{"compound": "alpha-Si3N4", "space_group": "P31c", "method": "DFT-HSE06", "calculated widest band gap in the vicinity of the Fermi level [eV]": 6.099, "calculated energy of the lowest unoccupied state relative to the highest occupied state [eV]": 6.099, "expt.": "optical gap 5.6 eV (powder, diffuse reflectance edge)"}